Simulation summary

formula	space group	case	theory	remark	result	experiment
Ge2 Hf1 Si2 Ti1	F222, No. 22	-	DFT-PBE	-	V/N 16.2 Å3/atom	-
Co1 Ni1 Si4	R-3m, No. 166	Ni(Si)⁰ center (4-fold site), 24-atom supercell	DFT (LDA)	-	near-Fermi-level density of states (DOS, window half-width ≈ 0.4 eV) 0.365 states/eV per atom	-
Co2 Fe3 Pt1(110) surface	P4/mmm, No. 123	3.9 Å thick film	DFT-r2SCAN	-	magnetization M 2.24 μB per atom	-
3C-SiC	F-43m	-	DFT-PBEsol	-	V/N 10.4 Å3/atom	volume = 10.35 Å³/atom (diffraction)
wurtzite InAs	P63mc	neutral Ar interstitial, 36-atom cell, As-rich	optB88-vdW	doubtful: it includes the strain energy of another functional's geometry	formation energy E_f 2.26 eV	-
Bi2 Cl1 O7 V2	P1, No. 1	near configuration	DFT-r2SCAN	-	net μ_spin per cell 2 Bohr magnetons; maximum atom-resolved spin moment 1.353 Bohr magnetons; energy of the pair relative to the two isolated defects -0.258 eV	-
Co1 Ge2 Rh1 V2	Pmn2₁, No. 31	-	DFT-PBEsol	-	near-Fermi-level density of states (DOS, window half-width ≈ 0.4 eV) 0.936 states/eV per atom	-
Mo2 Se3 Te3 W1	-	2D sheet	DFT-PBEsol	-	ω_max(Γ) of the simulation cell 320.3 cm-1	-
Al4 C2 Si1	-	thin (11-20)-oriented layer, roughly 7 angstroms thick, using the ordered phase's crystallographic axes, outermost silicon atoms replaced by germanium	PBE+D3(BJ)	-	VBM depth below vacuum 4.17 eV	-
VMoN2	P-3m1	(10-10) surface, 4.9 Å film	DFT (LDA)	-	near-Fermi-level density of states (DOS, window half-width ≈ 0.2 eV) 0.579 states/eV per atom	-
Al4 Tb1	Imma, No. 74	-	DFT-r2SCAN	-	maximum atom-resolved spin moment 6.049 Bohr magnetons	-
metallic silver	R-3m, No. 166	-	AM05	-	near-Fermi-level density of states (DOS, window half-width ≈ 0.4 eV) 0.270 states/eV per atom	-
Ca2 P1(11-20) surface	R-3m, No. 166	14.6 Å thick film	DFT-r2SCAN	-	near-Fermi-level density of states (DOS, window half-width ≈ 0.2 eV) 0.426 states/eV per atom	-
fcc Ir	Fm-3m	(001) surface, 11.6 Å film	AM05	-	near-Fermi-level density of states (DOS, window half-width ≈ 0.2 eV) 0.998 states/eV per atom	-
LaCuOSe	P4/nmm	(100) surface, 4.0 Å film	DFT-HSE06	-	theoretical E_gap 2.08 eV	bulk LaCuOSe (P4/nmm): band gap = 2.8 eV (direct)
C2 Ta1 Ti1(110) surface	P4/mmm, No. 123	4.4 Å thick film	DFT-PBEsol	-	theoretical E_gap 0.00 eV	-
zinc blende iron mononitride(110) surface	F-43m, No. 216	7.4 Å thick film	DFT-r2SCAN	doubtful	near-Fermi-level density of states (DOS, window half-width ≈ 0.2 eV) 0.488 states/eV per atom	-
Al3 Ga1 In2 Sb6	Cm, No. 8	-	PET-OMat-S (machine-learned potential)	-	V/N 32.2 Å3/atom	-
HgSO4	Pmn21	sheet, 1 layer	DFT (LDA)	-	electron affinity χ 5.57 eV	-
Sn2S3Se	-	sheet	DFT-r2SCAN	-	theoretical largest E_g near the Fermi energy 1.252 eV; theoretical HOMO-LUMO gap 1.252 eV	-
h-BN-type magnesium monoxide(10-10) surface	-	15.1 Å thick film	DFT (LDA)	-	theoretical E_g (direct) 3.077 eV	bulk MgO (Fm-3m): band gap = 7.8 eV
Mg4SO3	Pm-3m	-	DFT-PBE	-	E_form -2.06 eV/atom	-
N1 Zr2	P4₂/mnm, No. 136	O(N) center, with 12.5% oxygen	DFT (LDA)	-	near-Fermi-level density of states (DOS, window half-width ≈ 0.4 eV) 0.517 states/eV per atom	-
wurtzite aluminium nitride(10-10) surface	P6₃mc, No. 186	8.1 Å thick film	DFT-PBEsol	-	electron affinity χ 3.12 eV	AlN (wurtzite, P63mc): electron affinity = 1.9 eV (298 K)
W2SSe3	Pmc21	sheet, 2 layers	PBE+D3(BJ)	doubtful	VBM depth below vacuum 5.25 eV	-
rock-salt InN	Fm-3m	-	PET-MAD-S 1.6 (machine-learned potential)	-	E_form 0.04 eV/atom	InN (wurtzite, P63mc): formation enthalpy = -4.6 kcal/mol (298 K)
strontium zinc oxysulfide	Cmcm, No. 63	-	MACE-MPA-0 (machine-learned potential)	-	E_form -1.85 eV/atom	-
antimony arsenide	R3m, No. 160	V(As)⁰ center, supercell size: 32 atoms, chemical potential limit: As-rich	MACE-MPA-0 (machine-learned potential)	-	formation energy E_f 1.16 eV	-
Si2 Sn1(100) surface	I4/mmm, No. 139	6.7 Å thick film	DFT-PBE	doubtful: it includes the strain energy of another functional's geometry	surface formation energy 0.22 J/m^2	-
ZrGeSi4N8	P1	-	SevenNet-l3i5+D3(BJ) (machine-learned potential)	-	polycrystalline shear modulus in the Voigt-Reuss-Hill approximation 81.01 GPa; E_VRH 212.1 GPa; ω_max(Γ) of the simulation cell 991.2 cm-1; mixing energy relative to GeSi₂N₄ and ZrSi₂N₄ in the Cc structure 73.71 meV atom⁻¹	-
Bi1 S1 Sb1 Te2	R3m, No. 160	-	MACE-MPA-0+D3(BJ) (machine-learned potential)	-	polycrystalline shear modulus in the Voigt-Reuss-Hill approximation 18.36 GPa; E_VRH 46.56 GPa; elastic tensor component C11 70.13 GPa; elastic tensor component C12 20.41 GPa; elastic tensor component C13 24.28 GPa; elastic tensor component C33 36.51 GPa	-
zinc-blende InSb	F-43m	(110) surface, 13.8 Å film	LAK	-	VBM depth below vacuum 4.70 eV	ionisation energy = 4.77 eV (single crystal, (110) face, 300 K, p-type, 5e14 cm-3, photoelectric emission)